IrCu₂Al₃ (Cmmm) (+1.2% (001) biaxial strain) was studied in GGA-PBEsol, where its volume equals 13.2 Å³ per atom.
Within MACE-MPA-0 (machine-learned potential), SrLaCuO4 (Cmcm) is found to have a volume of 13.5 Å³ per atom.
Within GGA-PBEsol, yttrium dialuminide (YAl₂) (Fd3̄m) (+1% (001) biaxial strain) is found to have a volume of 20.2 Å³ per atom.
Within GGA-PBEsol, hafnium nitride (HfN) (P6₃/mmc) is found to have a volume of 11.5 Å³ per atom. In the lab, HfN (Fm-3m) shows a volume of 11.53 Å³/atom (diffraction).
Hg5Se4Te (I-4m2) was studied in PET-OMat-S (machine-learned potential), where its volume equals 32.0 Å³ per atom.
Within GGA-PBE, hcp Ir (P63/mmc) is found to have a volume of 14.5 Å³ per atom. Measurements on Ir (Fm-3m) find a volume of 14.15 Å³/atom (diffraction).
Within GGA-PBE, TaC (P63mc) is found to have a volume of 14.1 Å³ per atom. When TaC (Fm-3m) is measured, the volume is 11.04 Å³/atom (diffraction).
Mg₄CdZnO₆ (P2/m) (at a pressure of 4 GPa) was studied in LDA (remark: doubtful: the cell isn't fully relaxed), where its volume equals 9.7 Å³ per atom.
Within r²SCAN, ordered SnSe₀.₂₅Te₀.₇₅ (P4/mmm) is found to have a volume of 31.0 Å³ per atom.
Within WC, TiSF2 (P4/mmm) is found to have a volume of 17.4 Å³ per atom.
NaBaNbBiO6 (F-43m) was studied in GGA-PBE, where its volume equals 15.2 Å³ per atom.
L10 FeNi (P4/mmm) was studied in SevenNet-0 (machine-learned potential), where its volume equals 11.3 Å³ per atom. In experiments on it, the volume is 11.49 Å³/atom (diffraction).
LaPtSi (I4₁md) was studied in LDA, where its volume equals 21.3 Å³ per atom.
Within rSCAN, tetragonal tungsten disilicide (I4/mmm) (-1.5% (100) biaxial strain) is found to have a volume of 13.2 Å³ per atom. When unstrained WSi2 (I4/mmm) is measured, the volume is 13.48 Å³/atom (diffraction).
Within LDA, Ti₄PdPt₃Si₄ (P4̄3m) is found to have a volume of 16.3 Å³ per atom.
Li2BiNbSe6 (P4/m) was studied in GGA-PBEsol, where its volume equals 25.3 Å³ per atom.
lithium aluminum telluride (LiAlTe₂) (R3̄m) was studied in GGA-PBE, where its volume equals 24.7 Å³ per atom.
In₂CTe (R3m) (-1% (0001) biaxial strain) was studied in GGA-PBEsol, where its volume equals 24.0 Å³ per atom.
Within GGA-PBEsol, ordered Mg₀.₅Zn₀.₅Se (R3m) is found to have a volume of 24.3 Å³ per atom.
CsAuSe (Cmcm) (ε_[100] = +2.4%, uniaxial) was studied in MACE-MPA-0 (machine-learned potential), where its volume equals 39.8 Å³ per atom. Experiment gives unstrained CsAuSe (Cmcm) a volume of 35.34 Å³/atom (diffraction).
Within MACE-MPA-0 (machine-learned potential), cristobalite-type boron arsenate is found to have a volume of 12.3 Å³ per atom. In the lab, it shows a volume of 11.26 Å³/atom (diffraction).
Bi₂InSbTe₆ (R3m) was studied in PBE+D3(BJ), where its volume equals 32.0 Å³ per atom.
Within rigid-ion Morse (force field), ZrSi₂O₆ (C222) (at a pressure of 2 GPa) is found to have a volume of 17.4 Å³ per atom.
Within r²SCAN, LaPd₂Ga₃ (P6/mmm) (+1.2% (101̄0) biaxial strain) is found to have a volume of 18.6 Å³ per atom. Experiment gives unstrained LaPd2Ga3 (P6/mmm) a volume of 18.29 Å³/atom (diffraction).